Calculated properties

DFT (LDA) gives a free-standing 2D crystal of Hf$_2$S$_2$SeTe (+1.5% biaxial strain in its plane) (remark: doubtful) an electron affinity of 5.18 eV. DFT (LDA) predicts that FeNi2 (Cmcm) has a calculated band gap of 0.00 eV. DFT-PBE predicts that Mo$_2$Si$_4$WZr (Pmm2) has a formation energy of -0.22 eV per atom. DFT-PBE predicts that bcc Fe has a density of states within about 0.2 eV of the Fermi level of 0.966 states/eV per atom, a mean Fermi velocity of 3.995 10⁵ m/s, a spin polarisation near the Fermi level of 46.24 %, a shear modulus (Hill average) of 83.94 GPa, a Young's modulus (Hill average) of 220.5 GPa and an elastic constant C11 of 286.2 GPa. Experimentally, Fe (Im-3m) has a shear modulus of 84 GPa (α, bcc), a Young's modulus of 205 GPa (polycrystal, mean of compiled measurements) and a C11 of 237 GPa (α, single crystal). DFT-PBE gives Cd$_2$GeO$_6$Sn (R3) (-0.5% biaxial strain in the (0001) plane) a lattice constant a of 5.456 Å, a lattice constant c of 13.75 Å, a density of 7.199 g/cm³, a mean distance to the nearest neighbour of 2.009 Å, a shortest distance from Ge to its first shell of neighbours of 1.920 Å and a longest distance from Ge to its first shell of neighbours of 1.965 Å. DFT-PBE predicts that AgAlCoCu (I$\bar{4}$m2) has a net magnetic moment of 0.00 μB per atom. PET-OMat-S (machine-learned potential) predicts that Fe2CoNiB2 (Fmm2) has a volume of 8.8 Å³ per atom. DFT-PBE gives Al$_3$In$_3$Ni$_4$ (P2/m) (+1.2% uniaxial strain along [100]) a lattice constant a of 5.234 Å, a lattice constant b of 4.188 Å, a lattice constant c of 7.368 Å, a density of 6.788 g/cm³, a mean distance to the nearest neighbour of 2.484 Å and a shortest distance from Ni to its first shell of neighbours of 2.406 Å. DFT (LDA) predicts that AlIn$_2$N$_5$Sc$_2$ (Imm2) has a volume of 11.0 Å³ per atom. SevenNet-l3i5 (machine-learned potential) gives BiFe$_2$O$_6$Sc (R3) a volume of 12.1 Å³ per atom. PET-MAD-S 1.6 (machine-learned potential) predicts that As$_2$Ga$_5$P$_3$ (R3m) (-0.75% biaxial strain in the (0001) plane) has a volume of 21.0 Å³ per atom. SevenNet-l3i5 (machine-learned potential) predicts that chalcopyrite AgInS$_2$ (I$\bar{4}$2d) (-2% biaxial strain in the (110) plane) has a lowest optical phonon at the zone centre (negative if imaginary) of 34.27 cm⁻¹. DFT-PBEsol predicts that KLaHfPbO6 (F-43m) (on the lattice of KLaHfTiO6) has a mean distance to the nearest neighbour of 2.136 Å and a mean distance from the Pb site to its 6 nearest neighbours of 2.026 Å. PET-OMat-S (machine-learned potential) predicts that AlIn$_3$N$_6$Sc$_2$ (P31m) has a formation energy of -0.76 eV per atom. PBEsol+D3(BJ) gives AsIn$_2$P (P3m1) (remark: without LO-TO splitting) a highest zone-center phonon frequency of 317 cm⁻¹. PBE+D3(BJ) predicts that InGa3Se3S (P3m1) (+1.2% biaxial strain in the (0001) plane) has a mean electron effective mass of 0.10 electron masses.